DFT results

CuPt-ordered GaP0.5As0.5 | DFT-PBEsol | volume 21.3 Å³/atom
rhombohedral ordered Cd0.5Zn0.5Al0.5Ga1.5O4 (R3m, #160) | MACE-MPA-0 (machine-learned potential) | formation energy -2.05 eV/atom
dhcp aluminum (P6_3/mmc, #194) | PET-OMat-S (machine-learned potential) | volume 16.4 Å³/atom [measured: Al (Fm-3m): volume 16.60 Å³/atom (diffraction)]
hexagonal MgIn2TiN4 (P-6m2, #187), Cd_{In}, 1 out of 8 | DFT-PBEsol (remark: doubtful) | net spin moment of the cell 0.182 μB | largest spin moment on one atom 0.064 μB
trigonal In2GaN3 (P3m1, #156), Cd_{Ga} (site 1 of 2), 1 out of 6 | DFT (LDA) (remark: doubtful) | net spin moment of the cell 0.400 μB | largest spin moment on one atom 0.041 μB
rock-salt lead telluride, neutral Te_{Pb}, 32-atom supercell, Te-rich conditions | rev-vdW-DF2 (remark: doubtful: it includes the strain energy of another functional's geometry) | formation energy 0.86 eV
tetragonal La2MnFeSn2 (P-4m2, #115) | DFT-PBE | volume 25.6 Å³/atom
hexagonal MnCo (P-6m2, #187) | DFT (r2SCAN) | density of states within about 0.2 eV of the Fermi level 1.274 states/eV per atom | mean Fermi velocity 3.220 10⁵ m/s